With PBEsol+SOC, we obtain for PtSeTe (P-3m1) a density of states N(E) averaged over approximately EF ± 0.4 eV of 0.412 states/eV per atom.
As measured, AlP (cubic, F-43m) has a density of 2.4 g/cm³ (300 K). Calculations on wurtzite AlP with GGA-PBE yield a cell length a of 3.888 Å, a c of 6.382 Å, a density of 2.304 g/cm³, a ⟨dNN⟩ of 2.382 Å and a smallest interatomic separation of 2.382 Å.
Experiment gives HfN (Fm-3m) a work function of 3.7 eV. With GGA-PBEsol, we obtain for a (0 0 1)-oriented surface of rock salt HfN (Fm-3m) (11.3-Å-thick slab) a work function of 2.4 eV.
In experiments on AsIn (F-43m), the ionisation energy is 5.31 eV (photothreshold). Calculations on a (10-10)-oriented surface of 2H-AsIn (11.2-Å-thick slab) with PBEsol+D3 yield an ionisation energy of 4.8 eV.
With GGA-PBE, we obtain for O(N) (site 3 of 5) in B6N5P (Cm) (sublattice concentration 1/15) a cell length a of 10.05 Å, a unit cell dimension b of 2.693 Å, a c of 6.427 Å, a ⟨dNN⟩ (dopant site, 4-fold coordination) of 1.790 Å and a relative change in volume per atom of 1.405 %.
With r²SCAN, we obtain for double perovskite Cl6Cs2InNa a cell volume per atom of 29 A^3/atom.
In experiments on Na2S (Fm-3m), the volume is 23.39 Å³/atom (diffraction). With GGA-PBEsol, we obtain for antifluorite Na2S a cell volume per atom of 23 A^3/atom.
Calculations on a (11-20)-oriented surface of F6RbSb (R-3) (3.9-Å-thick slab) with r2SCAN+D3(BJ)-ATM yield an ionisation energy of 10.0 eV.
Calculations on zinc blende SiSn with GGA-PBEsol (remark: doubtful: it includes the strain energy of another functional's geometry) yield an alloy formation energy referenced to the Fd-3m phases of silicon and tin of 140.1 meV atom⁻¹.
Calculations on Co2Pt3CuAl6 (Pmm2) with GGA-PBEsol yield a heat of formation of -0.7 eV per atom.
Calculations on hcp Mn (P63/mmc) with DFT-LDA yield a density of states N(E) averaged over approximately EF ± 0.2 eV of 1.313 states/eV per atom and a mean Fermi speed of 3.323 10⁵ m/s.
Calculations on the (11-20) surface of Si3C (R3m) (3.4 Å film) with DFT-LDA yield an electron affinity (EA) of 4.3 eV.
With r²SCAN, we obtain for the (11-20) surface of WAlN2 (P3m1) (5.9 Å film) a calculated bandgap energy of 0.4 eV.
Calculations on Cd(In) (6-fold site) in GaIn2S3Se (P3m1) (sublattice concentration 1/8) with r2SCAN+D3(BJ) yield a substitutional energy of -0.9 eV.
Calculations on AlAs3Ga2 (P3m1) with WC yield a calculated bandgap energy of 0.8 eV.
With GGA-PBE, we obtain for a (1 0 0)-oriented surface of Al3Sn (I4/mmm) (4.3-Å-thick slab) a density of states N(E) averaged over approximately EF ± 0.2 eV of 0.424 states/eV per atom.
When the (100) surface of Ga2O3 (C2/m) is measured, the electron affinity is 4 eV (single crystal, (100) face, photoemission spectroscopy). With r²SCAN, we obtain for a (1 0 0)-oriented surface of beta-Ga2O3 (6.1-Å-thick slab) an electron affinity (EA) of 4.8 eV.
Calculations on a (1 1 0)-oriented surface of chalcopyrite AgGaTe2 (8.9-Å-thick slab) with DFT-LDA yield an electron affinity (EA) of 4.2 eV.
Calculations on AgPS3 (C2/m) with HSE06@PBE yield a calculated lowest direct bandgap of 2.877 eV.
With GGA-PBEsol, we obtain for S(Sn)^{×} in PbSSeSn (R3m) (28-atom simulation cell) an average outward displacement of the defect's nearest neighbors of 0.209 Å and a maximum host-atom displacement of 0.718 Å.
With revTPSS, we obtain for a (1 1 0)-oriented surface of thortveitite-type As2Mg2O7 (5.1-Å-thick slab) (remark: doubtful: the cells may differ in a second way, such as a distortion that only some of them made, so their differences needn't come from the stated change) an ionisation energy of 7.7 eV.
With GGA-PBEsol, we obtain for a (1 0 0)-oriented surface of O4SbV (I-4m2) (3.9-Å-thick slab) a calculated lowest direct bandgap of 2.491 eV.
With r²SCAN, we obtain for CrVO3 (R3c) (remark: not the ground state) a cell volume per atom of 10 A^3/atom.
In the lab, SeZn (phase not stated) shows an ionisation energy of 6.82 eV (photothreshold). With r²SCAN, we obtain for a (10-10)-oriented surface of wurtzite SeZn (10.4-Å-thick slab) an ionisation energy of 5.9 eV.
Calculations on Vac(O)^{×} (4-fold site) in AgLiO6Ta2 (R3) (40-atom supercell, referenced to the pure elements) with GGA-PBE (remark: doubtful: it includes the strain energy of another functional's geometry) yield a formation energy E_f of 4.6 eV.
With GGA-PBEsol, we obtain for a (1 1 0)-oriented surface of S3SeSn2 (Imm2) (5.2-Å-thick slab) an ionisation energy of 5.7 eV.
With revPBE, we obtain for a (001)-oriented slab of C3Si2 (thickness ≈ 8 Å) a work function of 5.2 eV.
Calculations on S(Se) in La2O2Se (P-3m1) (sublattice concentration 1/6) with GGA-PBE yield a cell length a of 4.093 Å, a c of 7.146 Å, a ⟨dNN⟩ (dopant site, 6-fold coordination) of 3.098 Å and a relative change in volume per atom of -0.770 %.
With GGA-PBEsol, we obtain for Vac(Ba)^{×} (site 2 of 2) in Ba3O9Ti2Zr (P-3m1) (30-atom simulation cell) (remark: doubtful: the moment doesn't fit the electron count, so bands are partly filled on this k-mesh) a net μ_spin per cell of 0.936 μ_B and a maximum atom-resolved spin moment of 0.074 μ_B.
Calculations on the (101) surface of Zr2Fe (I4/mcm) (6.3 Å film) with DFT-LDA (remark: doubtful: it includes the strain energy of another functional's geometry) yield a surface energy γ of 2.1 J m⁻².
Calculations on Cd8SSeTe6 (Pmm2) with r²SCAN yield a cell length a of 9.093 Å, a unit cell dimension b of 9.104 Å, a c of 6.388 Å, a density of 5.577 g/cm³, a ⟨dNN⟩ of 2.720 Å and a mean Cd–neighbor distance (4 nearest neighbors) of 2.783 Å.
With SevenNet-l3i5 (machine-learned potential), we obtain for N substituting for O in ThO2 (I4/mmm) (under -2% of biaxial strain in the (001) plane, 1 in 16) a substitutional energy of 5.4 eV.